Calculated properties

PtNi3Si4 [Pm], +2.4% biaxial strain in the (010) plane; MACE-MPA-0 (machine-learned potential); strain energy E_s: 6.759 meV atom⁻¹; average in-plane stress (σ_xx + σ_yy)/2 (tensile > 0): 3.474 GPa
MoSTe [R3m], at 4 GPa; PET-OMAD-S+D3(BJ) (machine-learned potential); atomic volume: 18.2 Å3/atom
ScB7N8 [Imm2]; PET-OMat-S (machine-learned potential) (remark: doubtful: it includes the strain energy of another functional's geometry); formation energy per atom: -0.72 eV/atom
Na2BaMn6O14 [C2]; PBE+U; net magnetization: 0.78 μB/atom
Cd2HgSe3 [I-4m2]; Stillinger-Weber (force field); atomic volume: 27.8 Å3/atom
TaNbCN [P3m1], +1.2% axial strain in the [0001] direction; PET-OMat-S (machine-learned potential); atomic volume: 11.4 Å3/atom
ZrSnO4 [P-3m1], +0.75% biaxial strain in the (0001) plane; GGA-PBE; calculated VBM–CBM gap: 2.09 eV
LiGaBr4 [Cmmm], on the lattice of LiAlBr4; LDA (remark: doubtful); conduction-band effective mass: 0.26 m_e
TaMo [Cmmm], applied [100]–[010] shear of +3.6%; GGA-PBE; nearest-neighbor distance averaged over all atoms: 2.765 angstrom; shortest Ta nearest-neighbour distance: 2.765 angstrom; distance from Ta to its farthest first-shell neighbor: 2.886 angstrom
ScN [Fm-3m], with the lattice vectors of TbN; GGA-PBE; Voigt–Reuss–Hill shear modulus: 50.29 GPa; Young's modulus (Voigt–Reuss–Hill average): 116.2 GPa; single-crystal elastic constant C11: 68.08 GPa; single-crystal elastic constant C12: 50.12 GPa; single-crystal elastic constant C44: 127.8 GPa
Ti4N4SO [Cm], applied [100]–[010] shear of +3%; optB88-vdW; calculated VBM–CBM gap: 1.66 eV
LiBiO3 [R-3c]; revPBE; wavenumber of the lowest-lying optical phonon at the Brillouin zone centre (negative if imaginary): -166.7 cm^-1
RbGeBrI2 [Cm]; GW (G0W0@PBE); calculated direct band gap: 1.329 eV
HfWO5 [Pmn21], biaxial ε_∥ = -1%, (100) plane; r²SCAN; calculated VBM–CBM gap: 1.13 eV
CoCu [P-6m2]; SevenNet-0 (machine-learned potential); Voigt–Reuss–Hill shear modulus: 48.11 GPa; Young's modulus (Voigt–Reuss–Hill average): 129.8 GPa; single-crystal elastic constant C11: 226.9 GPa; single-crystal elastic constant C12: 132.0 GPa; single-crystal elastic constant C13: 85.81 GPa; single-crystal elastic constant C33: 231.3 GPa
Ni [Fm-3m], +1.6% axial strain in the [001] direction; GGA-PBEsol; atomic volume: 10.4 Å3/atom; vs lab value: unstrained Ni (Fm-3m): volume = 10.94 Å³/atom (diffraction)
Pb2TiSnO6 [P4mm], -2% axial strain in the [110] direction; rVV10; strain energy E_s: 2.744 meV atom⁻¹; uniaxial stress σ (positive in tension): -3.052 GPa
MnRhIn2 [Fm-3m], at 3 GPa; LDA (VWN); electronic density of states near the Fermi level (within about 0.2 eV): 0.909 states/eV per atom; mean magnitude of the group velocity on the Fermi surface: 3.315 10⁵ m/s; near-E_F spin polarization: -47.12 %; maximum atom-resolved spin moment: 3.383 μ_B
GaC6 [P6/mmm]; GGA-PBE; atomic volume: 14.5 Å3/atom
BiSe2 [Pa-3]; PBE+D3(BJ); calculated VBM–CBM gap: 0.00 eV
CoAuSi4 [R-3m], under biaxial strain of +1.6% in the (10-10) plane, other dimensions fixed; GGA-PBE (remark: doubtful); strain energy E_s: 6.584 meV atom⁻¹
NiPtCu6 [Fm-3m]; WC; DOS at E_F: 0.517 states/eV per atom
cubic SrHfO3 [Pm-3m]; GGA-PBE; atomic volume: 14.3 Å3/atom
zinc-blende Si0.5Ge0.5, under biaxial strain of +2.4% in the (110) plane, other dimensions fixed; GW (G0W0@PBE); calculated direct band gap: 1.469 eV
Ti2InN MAX phase, +3% axial strain in the [0001] direction; LDA; length of lattice vector a: 3.002 angstrom; c lattice constant: 14.15 angstrom; mass per unit volume: 6.754 g/cc; nearest-neighbor distance averaged over all atoms: 2.291 angstrom; shortest N nearest-neighbour distance: 2.064 angstrom; distance from N to its farthest first-shell neighbor: 2.064 angstrom; vs lab value: unstrained Ti2InN (hexagonal, P63/mmc): a = 3.07, c = 13.97 Å, density = 6.54 g/cm³ (X-ray density)
YTaO4 [P-4m2], P = 4.5 GPa; HSE06@PBE; calculated VBM–CBM gap: 4.34 eV; vs lab value: YTaO4 (phase not stated) at ambient pressure: optical gap = 5.1 eV (absorbance spectrum)
HfTi2VO8 [Pm]; r²SCAN; formation energy per atom: -3.22 eV/atom
NiAs-type PtSn; CHGNet 0.3.0 (machine-learned potential) (remark: doubtful: it relaxed to a cell whose proportions differ from the given one's by over 8%); wavenumber of the lowest-lying optical phonon at the Brillouin zone centre (negative if imaginary): 65.27 cm^-1
ordered Ga0.5Al0.5P0.375As0.625 [Pm], -1.6% axial strain in the [010] direction; r²SCAN; harmonic average of the effective mass of holes over crystal directions: 0.276 m_e
CuInO2 [P4mm], P = 1.5 GPa; GGA-PBE; atomic volume: 12.6 Å3/atom; vs lab value: CuInO2 (R-3m) at ambient pressure: volume = 13.60 Å³/atom (diffraction)
K2AgSbCl6 [Fm-3m]; PET-OMat-S (machine-learned potential) (remark: without LO-TO splitting); highest-frequency Γ mode without LO–TO splitting: 269 cm^-1
ordered Co2Hf0.5Zr0.5Si2 [C2/m], biaxial ε_∥ = -1.6%, (001) plane; GGA-PBEsol; distance from Hf to its farthest first-shell neighbor: 3.054 angstrom; strain perpendicular to the (001) plane: 1.310 %